First-principles data

Crystal & Symmetry & expt. & Method & Cell volume per atom [Å³ per atom] \\
\hline
zinc metasilicate (ZnSiO$_{3}$) & C2/m & ZnSiO3 (C2/c): volume 11.05 Å³/atom (diffraction) & PBE & 11 \\